Simulation summary

1. ZrBi2BaO6 [No. 148], at 1.5 GPa: HISS+SOC calculated band gap 4.03 eV
2. CaZnSn [P4/nmm]: r2SCAN meta-GGA phonon-limited resistivity at 300 K 48.8 μΩ cm
3. AlZn3Ba2 [No. 8]: PET-MAD-S 1.6 (machine-learned potential) lowest optical phonon at the zone centre (negative if imaginary) 51.47 cm⁻¹
4. CuLiTi4 [No. 65]: SCAN+rVV10 calculated band gap 0.00 eV
5. Cu2AgPSe4 [No. 121]: HSE06 hybrid DFT calculated band gap 1.41 eV
6. Al2S3 [R-3]: TASK calculated smallest direct gap 3.842 eV; vs experiment: Al2S3 (α, P61): band gap = 4.1 eV (300 K)
7. ZnS [No. 156], +2% biaxial strain in the (11-20) plane: r2SCAN meta-GGA strain normal to the (11-20) plane -1.429 %
8. ordered AlSe0.5S0.5 [No. 10]: HSE06+D3 highest zone-centre vibration of the computed cell 487.5 cm⁻¹
9. Si3CSn2 [No. 44], -0.75% biaxial strain in the (100) plane: PET-OMAD-S (machine-learned potential) energy relative to the unstrained cell 1.102 meV/atom, mean in-plane stress, positive in tension -1.135 GPa
10. Ir3Cr [No. 221], +3% uniaxial strain along [111], other dimensions held: GGA-PBEsol (remark: without LO-TO splitting) top optical phonon 191 cm-1
11. Cu2TaMg [No. 47]: r2SCAN meta-GGA bulk modulus 118 GPa
12. PtSnZrS6 [No. 156], +0.75% shear strain between [1-100] and [0001]: r²SCAN+D3(BJ) calculated band gap 0.85 eV
13. Si6GeCSn4 [C2], +1.2% biaxial strain in the (001) plane: GGA-PBEsol (remark: without LO-TO splitting) top optical phonon 570 cm-1
14. Al2Cu2Ti [No. 139]: SCAN+rVV10 energy of formation -0.26 eV/atom
15. ordered Si0.5Ge0.125Sn0.375 [No. 25], at 0.5 GPa: rev-vdW-DF2 volume 25.8 Å³/atom
16. ZrScN [No. 187], +1.5% biaxial strain in the (11-20) plane: r²SCAN+SOC volume 16.3 Å³/atom
17. SiGeS2Se2 [No. 74]: SOGGA mean electron mass 0.29 m_e
18. V2TaGe6 [No. 21]: r2SCAN meta-GGA density of states within about 0.2 eV of the Fermi level 0.471 states/eV per atom
19. Cs2Sn2Br5I [Amm2]: DD-r²SCANH calculated band gap 1.82 eV; vs experiment: Cs2Sn2Br5I (alloy, Pm-3m): band gap = 1.71 eV (diffuse reflectance)
20. GaIn3Se4I4 [No. 1]: PET-OMat-S+D3(BJ) (machine-learned potential) shear modulus (Hill average) 8.01 GPa, Young's modulus (Hill average) 20.63 GPa, highest zone-centre vibration of the computed cell 243.3 cm⁻¹, energy of mixing from GaSeI and InSeI in the C2/m structure 2.961 meV/atom, Poisson's ratio (Hill average) 0.287
21. Hg2CdSeTe2 [No. 156]: Stillinger-Weber (force field) volume 31.9 Å³/atom
22. Cu2Sb-type AlMnGe [No. 129], -2% biaxial strain in the (110) plane: r²SCAN+rVV10 net moment 0.76 μB/atom; vs experiment: unstrained AlMnGe (Cu2Sb type, P4/nmm): saturation moment per atom = 0.567 μB (spontaneous moment)
23. B2NP [No. 31], at 12 GPa: GGA-PBEsol volume 8.1 Å³/atom
24. ordered CdS0.75Te0.25 [No. 65]: SevenNet-0 (machine-learned potential) bulk modulus 63 GPa